Zn3Sn3As4 (#111) / GGA-PBE / cell volume per atom 27 Å3/atom
Ti2NbHf3C6 (#12), -0.5% (001) biaxial strain / PET-MAD-S 1.6 (machine-learned potential) / cell volume per atom 11 Å3/atom
AgMo4 (#69), -1.5% uniaxial strain parallel to [010] / EAM (force field) / cell volume per atom 16 Å3/atom
TaNbCN (Pm) / GGA-PBEsol / cell volume per atom 11 Å3/atom
AlBN2 (#160), +0.5% (0001) biaxial strain / GGA-PBE / cell volume per atom 8 Å3/atom
Re7W (#47), +1.5% uniaxial strain parallel to [100] / SevenNet-0 (machine-learned potential) / cell volume per atom 15 Å3/atom
Cu2ThSi2 (#139) / GGA-PBEsol / cell volume per atom 16 Å3/atom
GeSi3C (R3m), +3.6% biaxial strain in the (0001) plane / GFN1-xTB (tight binding) / cell volume per atom 19 Å3/atom
LiO (P42/mmc) / r2SCAN meta-GGA / cell volume per atom 10 Å3/atom [experimental value: LiO (P63/mmc): volume 8.47 Å³/atom (diffraction)]
Ba2SeS (P4/mmm), +2.4% biaxial strain in the (001) plane / MACE-MPA-0+D3(BJ) (machine-learned potential) / cell volume per atom 36 Å3/atom
InGaAlN3 (Cm) / PET-MAD-S 1.6 (machine-learned potential) / cell volume per atom 12 Å3/atom
Fe3Ta (#225) / WC / cell volume per atom 12 Å3/atom
NbZrPb2O6 (#123), -1.2% uniaxial strain parallel to [100] / GGA-PBEsol / cell volume per atom 14 Å3/atom
BiSbTe3 (#160) / PBEsol+D3(BJ) / cell volume per atom 32 Å3/atom
Sn4Ni3Pt (#160) / PET-OMat-S (machine-learned potential) / cell volume per atom 18 Å3/atom
Al2Ga2InYN6 (#8) / DFT-LDA / cell volume per atom 12 Å3/atom